LaCuOS (P4/nmm): calculated and measured properties

Lattice constant a: calculated: PBE+D3 3.954 Å; revPBE+D3 3.942 Å; HSEsol 3.945 Å; HSE06 3.984 Å; PBE0 3.983 Å; PBE 3.996 Å; RPBE 4.037 Å; optB86b-vdW 3.971 Å; LDA 3.899 Å; vdW-DF-cx 3.952 Å; BLYP 4.068 Å; r2SCAN 3.977 Å; BEEF-vdW 4.023 Å; PBEsol 3.936 Å | expt.: 3.999 Å (X-ray diffraction); 3.996 Å (powder, X-ray diffraction)
Band gap: calculated: PBE0 3.66 eV; r2SCAN 1.93 eV; GW (G0W0@HSE06) 3.06 eV; PBE0, on the r²SCAN structure 3.60 eV; PBE 1.67 eV; B3LYP 3.21 eV; GW (G0W0@PBE) 2.50 eV; PBEsol 1.57 eV; LDA 1.54 eV; DD-r²SCANH 3.11 eV; r²SCAN+rVV10 1.91 eV; TASK, on the r²SCAN structure 2.42 eV; mTASK 2.56 eV; optB86b-vdW 1.68 eV | expt.: 3.14 eV (tetragonal, direct)
Lattice constant c: calculated: PBE 8.556 Å; PBE0 8.555 Å; rev-vdW-DF2 8.45 Å; r²SCAN+D3 8.459 Å; PBE+D3 8.388 Å; vdW-DF-cx 8.371 Å; optB88-vdW 8.513 Å; revPBE+D3 8.325 Å; PBEsol 8.381 Å; r²SCANh 8.535 Å; HSE06 8.561 Å; LDA 8.299 Å; r2SCAN 8.53 Å; r²SCAN+D4 8.485 Å | expt.: 8.553 Å (ZrCuSiAs type); 8.517 Å (powder, X-ray diffraction); 8.517 Å (diffraction); 8.522 Å (polycrystal, X-ray diffraction)
Density: calculated: r2SCAN 6.155 g/cm³; HSE06 6.12 g/cm³; PBE 6.09 g/cm³; r²SCANh 6.15 g/cm³; r²SCAN+rVV10 6.25 g/cm³; PBEsol 6.408 g/cm³; HSE06+D3 6.47 g/cm³ | expt.: 6.14 g/cm³ (measured density)
Volume: calculated: LDA 15.77 Å³/atom; PBEsol 16.23 Å³/atom; r2SCAN 16.89 Å³/atom; r²SCAN+D4 16.69 Å³/atom; BEEF-vdW 17.39 Å³/atom; optB88-vdW 16.99 Å³/atom; PBE0 16.97 Å³/atom; vdW-DF3-opt2 16.59 Å³/atom; optB86b-vdW 16.62 Å³/atom; MS2 16.57 Å³/atom; MACE-MPA-0+D3(BJ) (machine-learned potential) 16.29 Å³/atom; PBE 17.08 Å³/atom; SCAN 16.74 Å³/atom; HSE06 16.98 Å³/atom | expt.: 17.00 Å³/atom (diffraction)